Simulation summary

Formula & Space group & Case & experiment & Method & Remark & Result \\
\hline
KCN & Pmmn & (001) surface, 21.1 Å film & - & PBEsol+D3(BJ) & doubtful: it includes the strain energy of another functional's geometry & surface energy per unit area 0.4 J m⁻² \\
Cs2NaMnH6 & P-3m1 & - & - & r2SCAN+rVV10 & - & effective mass of electrons 1.50 m_e \\
Ti6N5 & C2/m & neutral N interstitial, 33-atom cell, N-rich & - & rev-vdW-DF2 & doubtful: it includes the strain energy of another functional's geometry & formation enthalpy -2.7 eV \\
Ge3NiTi4 & #140 & - & - & DFT-HSE06 & doubtful: it includes the strain energy of another functional's geometry & ΔHf -0.7 eV/atom \\
ZrSnSe4 & Pmn21 & sheet, 3 layers & - & rVV10 & - & work function φ 6.0 eV \\
CaHSbZn & #156 & Zn_Ca^× defect, supercell of 36 atoms & - & DFT-r2SCAN & - & theoretical largest energy gap near the Fermi level 0.621 eV; theoretical energy separation between the highest filled and lowest empty states 0.621 eV \\
Zn2HfO4 & Imma & neutral Hf vacancy, 28-atom cell & - & DFT (LDA) & - & total magnetization of the cell 4 μB; largest atomic spin magnetic moment 0.422 μB \\
La4O12Ti3 & #148 & K_La defect (6-fold site), 1 of 8 replaced & - & DFT-r2SCAN & - & a 5.572 Å; unit-cell parameter c 26.66 Å; volumetric strain based on volume per atom 2.077 % \\
PPd6Sb2 & #189 & - & - & DFT-PBEsol & without LO-TO splitting & highest Γ-point phonon frequency 297 cm⁻¹ \\
Rb2CuCl2Br2 & Cmce & - & - & DFT (LDA) & - & largest atomic spin magnetic moment 0.446 μB \\
CuAu-type IrNb & - & In_Nb defect, 1 of 16 replaced & - & DFT-HSE06 & - & substitution energy E_sub 0.9 eV \\
RhGe4 & P3121 & (10-10) surface, 3.6 Å film & - & DFT-HSE06 & - & electronic DOS in a window of about ±0.2 eV centered on the Fermi energy 0.322 states/eV per atom \\
ordered GaTeBr0.5I0.5 & #8 & - & - & r2SCAN+D3(BJ) & - & a 15.43 Å; cell parameter along the b axis 4.124 Å; unit-cell parameter c 7.202 Å \\
Cs2Ni3S4 & Fmmm & - & - & DFT-PBEsol & - & arithmetic mean of the Voigt and Reuss shear moduli 8.44 GPa; VRH-averaged elastic modulus E 22.66 GPa; Poisson's ratio from the Hill-averaged bulk and shear moduli 0.342; longitudinal wave speed cL in a polycrystal 2.803 km/s; transverse elastic wave velocity in the polycrystal 1.373 km/s; Debye temperature derived from elastic moduli 160.3 K \\
HgS3Zn2 & #8 & Sb_S defect (next to 2 Hg and 2 Zn), 1 of 15 replaced & - & GAM & - & total magnetization of the cell 0.999 μB; largest atomic spin magnetic moment 0.187 μB \\
Sb2S3 & P21/m & sheet, 2 layers & - & r2SCAN+rVV10 & - & valence band maximum below the vacuum level 5.3 eV \\
AgIn2Sr & #63 & - & - & DFT-PBEsol & - & electronic DOS in a window of about ±0.4 eV centered on the Fermi energy 0.388 states/eV per atom \\
MnFe2CoNi2 & P4mm & (110) surface, 5.2 Å film & - & HSEsol & doubtful: it includes the strain energy of another functional's geometry & surface energy per unit area 1.6 J m⁻² \\
Ni4P4Sc3 & #12 & V_P^× defect (9-fold site), supercell of 33 atoms & - & DFT-r2SCAN & - & average displacement of first-nearest-neighbor atoms away from the defect site 0.027 Å; maximum atomic displacement in the host lattice 0.221 Å \\
MgPt6Ti & #123 & W_Ti defect, 1 of 4 replaced & - & DFT-HSE06 & - & electronic DOS in a window of about ±0.4 eV centered on the Fermi energy 0.429 states/eV per atom \\
AuC2SV4 & #187 & Fe_V defect (site 2 of 2), 1 of 16 replaced & - & PET-OMat-S (machine-learned potential) & - & substitution energy E_sub 1.3 eV \\
InNi5Te & #123 & - & - & DFT-HSE06 & - & electronic DOS in a window of about ±0.4 eV centered on the Fermi energy 0.388 states/eV per atom \\
hexagonal InO3Y & #185 & Pt_In defect, 1 of 6 replaced & undoped InO3Y (P63cm): band gap 3.8 eV (powder, diffuse reflectance edge) & DFT-HSE06 & - & theoretical largest energy gap near the Fermi level 1.948 eV; theoretical energy separation between the highest filled and lowest empty states 1.948 eV; total magnetization of the cell 1 μB; largest atomic spin magnetic moment 0.476 μB \\
Co2GeMn & #225 & As_Mn defect, 1 of 8 replaced & - & DFT (LDA) & - & electronic DOS in a window of about ±0.4 eV centered on the Fermi energy 0.561 states/eV per atom; spin polarization near EF 8.29 %; total magnetization of the cell 37.96 μB; largest atomic spin magnetic moment 2.968 μB \\
CaGaPdZn (11-20) & #160 & d_slab = 8.7 Å & - & DFT-r2SCAN & - & work function φ 3.8 eV \\
Au3Ga6Sr2 (10-10) & #189 & d_slab = 6.8 Å & - & DFT-PBEsol & - & surface energy per unit area 0.9 J m⁻² \\
Co4InSe8 & F-43m & neutral In-on-Co antisite, 26-atom cell & - & r2SCAN+rVV10 & - & electronic DOS in a window of about ±0.4 eV centered on the Fermi energy 0.525 states/eV per atom \\
ordered Mg0.4Cd0.3Hg0.3S0.2Se0.8 & #6 & - & - & WC & - & hole effective mass mh* harmonically averaged over directions 0.161 m_e; enthalpy of mixing ΔH_mix from the R3m end members Mg2Cd3SSe4 and Mg2Hg3SSe4 1.746 meV per atom \\
Cu3In4Ni5 & #10 & Ge_In defect (next to 3 Cu and 7 Ni), 1 of 8 replaced & - & DFT (LDA) & - & electronic DOS in a window of about ±0.4 eV centered on the Fermi energy 0.510 states/eV per atom \\
KS4SiY & #4 & - & - & DFT-HSE06 & - & average S nearest-neighbor distance 2.113 Å \\
Ca5Ga (110) & #123 & d_slab = 10.6 Å & - & DFT-HSE06 & - & electronic DOS in a window of about ±0.2 eV centered on the Fermi energy 0.556 states/eV per atom \\
MnSe4Sn & #10 & 2D form, 1-layer & - & rVV10 & - & net spin moment 0.5 Bohr magnetons per atom \\